Simulation summary

Q: What does r2SCAN give for CaRh4O8 in R-3m?
A: The atomic volume is 13.2 Å³ per atom.

Task: estimate the r2SCAN result for Pm2(CN2)S2 in C2/m.
Answer: atomic volume 18.8 Å³ per atom

Q: What does r2SCAN give for Zr2TiAuO in P4/mmm?
A: The atomic volume is 16.3 Å³ per atom.

Task: estimate the r2SCAN result for HfTiZnAl in P4mm.
Answer: atomic volume 17.0 Å³ per atom

Q: What does r2SCAN+rVV10 give for CsLa2Cl8 in Cmmm?
A: The atomic volume is 29.9 Å³ per atom.

Q: What does r2SCAN give for Ti6ZnSb in Pm-3?
A: The atomic volume is 17.0 Å³ per atom.

Q: What does r2SCAN give for ScHfZn in I4mm?
A: The atomic volume is 19.9 Å³ per atom.

Task: estimate the r2SCAN result for CoNi2Cu in R-3m.
Answer: atomic volume 10.8 Å³ per atom

Task: estimate the r2SCAN result for La2VIr3Ge4 in P-4m2.
Answer: atomic volume 19.1 Å³ per atom

Task: estimate the r2SCAN result for La2Th in I4/mmm.
Answer: atomic volume 35.3 Å³ per atom

Experimentally, Zn2TiO4 (P4322) has a volume of 10.81 Å³/atom (diffraction).
Q: What does r2SCAN give for Zn2TiO4 in Fd-3m?
A: The atomic volume is 10.7 Å³ per atom.

Q: What does r2SCAN+rVV10 give for Sr3AuSn3Bi2 in P-62m?
A: The atomic volume is 30.5 Å³ per atom.

Q: What does r2SCAN give for LaNiAl9 in P6_3/mmc?
A: The atomic volume is 17.6 Å³ per atom.

Q: What does r2SCAN+U give for Sr2TaVO6 in P2_1/c?
A: The atomic volume is 12.5 Å³ per atom.

Task: estimate the r2SCAN result for Co2Ir in C2/m.
Answer: atomic volume 12.3 Å³ per atom

Task: estimate the r2SCAN+rVV10 result for Bi2Sn3S8 in C2/m.
Answer: atomic volume 26.2 Å³ per atom

Q: What does r2SCAN give for PbY2CdO6 in R3?
A: The atomic volume is 14.4 Å³ per atom.

Q: What does r2SCAN give for V5Ga4 in I4/mmm?
A: The atomic volume is 14.0 Å³ per atom.

Task: estimate the r2SCAN result for TiTaAlC in P-6m2.
Answer: atomic volume 14.0 Å³ per atom

Q: What does r2SCAN+rVV10 give for C19H16O2 in P2_1?
A: The atomic volume is 9.4 Å³ per atom.

Task: estimate the r2SCAN result for YAu2Al2 in I4/mmm.
Answer: atomic volume 19.6 Å³ per atom

Q: What does r2SCAN give for CoGe3 in I4_1/acd?
A: The atomic volume is 15.5 Å³ per atom.

Q: What does r2SCAN+rVV10 give for Sr8Bi5Se in I-4?
A: The atomic volume is 35.7 Å³ per atom.

Task: estimate the r2SCAN+rVV10 result for RbTl2ErBr6 in R3.
Answer: atomic volume 37.3 Å³ per atom